formula	space group	system	functional	remark	result	experimental value
Si2C3	Imm2	-	r2SCAN+rVV10	-	lattice parameter along the a axis 2.740 Å; b-axis length 2.741 Å; c-axis length 27.64 Å; theoretical density 2.950 g/cc; average nearest-neighbor distance ⟨d_NN⟩ 1.781 Å	-
AlNi2Hf2As	I-42d	uniaxial [001] strain of +1%	HSE	-	lattice parameter along the a axis 5.822 Å; c-axis length 11.86 Å; theoretical density 9.520 g/cc; average nearest-neighbor distance ⟨d_NN⟩ 2.527 Å; minimum distance from As to its nearest neighbors 2.519 Å; longest As–neighbour distance in the first coordination sphere 2.519 Å	-
NiAs-type NbS	P63/mmc	-	GGA-PBEsol	-	lattice parameter along the a axis 3.253 Å; c-axis length 6.596 Å; theoretical density 6.867 g/cc; average nearest-neighbor distance ⟨d_NN⟩ 2.499 Å	a = 3.32, c = 6.46 Å (NiAs type)
CoFeY2Ge4	C2	atomic ordering with Amm2 symmetry	r²SCAN	-	lattice parameter along the a axis 4.147 Å; b-axis length 16.48 Å; c-axis length 4.135 Å; theoretical density 6.855 g/cc; average nearest-neighbor distance ⟨d_NN⟩ 2.483 Å	-
PdHfSb	P-62m	ε_biax = -0.5% in the (0001) plane	r²SCAN	-	lattice parameter along the a axis 6.945 Å; c-axis length 4.173 Å; theoretical density 11.62 g/cc; average nearest-neighbor distance ⟨d_NN⟩ 2.720 Å; minimum distance from Sb to its nearest neighbors 2.619 Å; longest Sb–neighbour distance in the first coordination sphere 2.954 Å	-
Co2NiAg3	P3m1	-1% biaxial strain in the (0001) plane	GGA-PBEsol	-	lattice parameter along the a axis 2.659 Å; c-axis length 13.26 Å; theoretical density 10.23 g/cc; average nearest-neighbor distance ⟨d_NN⟩ 2.567 Å; minimum distance from Ni to its nearest neighbors 2.383 Å; longest Ni–neighbour distance in the first coordination sphere 2.706 Å	-
Ni4Co5WNb2	Pmm2	-	GGA-PBEsol	-	lattice parameter along the a axis 3.555 Å; b-axis length 3.655 Å; c-axis length 10.68 Å; theoretical density 10.76 g/cc; average nearest-neighbor distance ⟨d_NN⟩ 2.486 Å	-
Al6Cu	I4/mmm	ε_biax = -2.25% in the (001) plane	r²SCAN	-	lattice parameter along the a axis 2.748 Å; c-axis length 27.42 Å; theoretical density 3.615 g/cc; average nearest-neighbor distance ⟨d_NN⟩ 2.679 Å; minimum distance from Cu to its nearest neighbors 2.587 Å; longest Cu–neighbour distance in the first coordination sphere 2.748 Å	-
gamma-SeO2	Pmc2_1	ε_biax = -1% in the (001) plane	r2SCAN+D3(BJ)	-	lattice parameter along the a axis 5.033 Å; b-axis length 4.445 Å; c-axis length 14.88 Å; theoretical density 4.430 g/cc; average nearest-neighbor distance ⟨d_NN⟩ 1.691 Å; minimum distance from O to its nearest neighbors 1.633 Å	unstrained SeO2 (selenolite, tetragonal, P42/mbc): density = 4.161 g/cm³ (299 K, X-ray diffraction)
B20 MnGe	-	ε_biax = +1% in the (111) plane	GGA-PBEsol	-	lattice parameter along the a axis 4.700 Å; theoretical density 8.165 g/cc; average nearest-neighbor distance ⟨d_NN⟩ 2.393 Å; minimum distance from Ge to its nearest neighbors 2.373 Å; longest Ge–neighbour distance in the first coordination sphere 2.930 Å; out-of-plane strain normal to (111) -0.783 %	unstrained MnGe (B20 cubic, P213): a = 4.769 Å (10 K, neutron powder diffraction)
NbZnLaBaO6	P1	uniaxial [001] strain of -3%	GGA-PBEsol	-	lattice parameter along the a axis 5.683 Å; b-axis length 5.684 Å; c-axis length 5.516 Å; theoretical density 6.811 g/cc; average nearest-neighbor distance ⟨d_NN⟩ 2.091 Å; minimum distance from Ba to its nearest neighbors 2.593 Å	-
Au6Ga	R-3	-	GGA-PBEsol	-	lattice parameter along the a axis 11.93 Å; c-axis length 2.882 Å; theoretical density 17.55 g/cc; average nearest-neighbor distance ⟨d_NN⟩ 2.647 Å	-
Lu8O8H7F	R3m	at 5 GPa	HSE	-	lattice parameter along the a axis 7.308 Å; c-axis length 17.91 Å; theoretical density 9.345 g/cc; average nearest-neighbor distance ⟨d_NN⟩ 2.179 Å; minimum distance from H to its nearest neighbors 2.194 Å; longest H–neighbour distance in the first coordination sphere 2.605 Å	-
ordered HfS1.5Te0.5	C2/m	uniaxial [010] strain of -1%	r2SCAN+D3(BJ)	-	lattice parameter along the a axis 25.32 Å; b-axis length 3.668 Å; c-axis length 6.403 Å; theoretical density 6.624 g/cc; average nearest-neighbor distance ⟨d_NN⟩ 2.584 Å; minimum distance from Hf to its nearest neighbors 2.513 Å	-
Ge2SnTe4	C2/m	-	r²SCAN	-	lattice parameter along the a axis 15.96 Å; b-axis length 4.107 Å; c-axis length 7.247 Å; theoretical density 6.044 g/cc; average nearest-neighbor distance ⟨d_NN⟩ 2.907 Å; conventional unit-cell parameter β 116.4 deg	-
C7H5NO5	P-1	ε_biax = +1.6% in the (100) plane	HSE06+D3	doubtful: two programs disagree under rVV10	lattice parameter along the a axis 5.001 Å	C7H5NO5 (P-1): a = 5.125, b = 8.776, c = 9.267 Å (single crystal, 120 K, single-crystal diffraction, on the paper's own axes)
BaLaFe4O7	I-4	-	GGA-PBEsol	-	lattice parameter along the a axis 6.293 Å; c-axis length 9.247 Å; theoretical density 5.547 g/cc; average nearest-neighbor distance ⟨d_NN⟩ 2.022 Å	-
Sc6S2Se2Te5	C2/m	under an applied pressure of 0.5 GPa	HSE06+D3	-	lattice parameter along the a axis 20.50 Å; b-axis length 3.952 Å; c-axis length 10.28 Å; theoretical density 4.653 g/cc; average nearest-neighbor distance ⟨d_NN⟩ 2.679 Å; minimum distance from Sc to its nearest neighbors 2.449 Å	-
Ni2CoMn	C2/m	-	GGA-PBEsol	-	lattice parameter along the a axis 8.267 Å; b-axis length 2.511 Å; c-axis length 4.222 Å; theoretical density 8.919 g/cc; average nearest-neighbor distance ⟨d_NN⟩ 2.440 Å; conventional unit-cell parameter β 100.8 deg	-
CoZnCsH6	P312	under an applied pressure of 3 GPa	HSE	-	lattice parameter along the a axis 4.414 Å; c-axis length 6.147 Å; theoretical density 4.214 g/cc; average nearest-neighbor distance ⟨d_NN⟩ 1.693 Å; mean distance between the zinc site and the 6 closest atoms 1.839 Å	-
Pd2Fe5Mn	Pmmm	ε_biax = +2% in the (001) plane	r²SCAN	-	lattice parameter along the a axis 4.217 Å; b-axis length 4.274 Å; c-axis length 5.932 Å; theoretical density 8.496 g/cc; average nearest-neighbor distance ⟨d_NN⟩ 2.561 Å; minimum distance from Fe to its nearest neighbors 2.533 Å	-
In2Al5As4Sb3	R3m	-	r²SCAN	-	lattice parameter along the a axis 4.246 Å; c-axis length 73.05 Å; theoretical density 4.498 g/cc; average nearest-neighbor distance ⟨d_NN⟩ 2.541 Å	-
ordered Si0.5Ge0.375Sn0.125	Amm2	under an applied pressure of 4 GPa	HSE	-	lattice parameter along the a axis 3.936 Å; b-axis length 7.903 Å; c-axis length 11.17 Å; theoretical density 4.292 g/cc; average nearest-neighbor distance ⟨d_NN⟩ 2.390 Å; minimum distance from Sn to its nearest neighbors 2.500 Å	-
TaW2CN2	P3m1	-	r²SCAN	-	lattice parameter along the a axis 2.918 Å; c-axis length 8.585 Å; theoretical density 15.44 g/cc; average nearest-neighbor distance ⟨d_NN⟩ 2.185 Å	-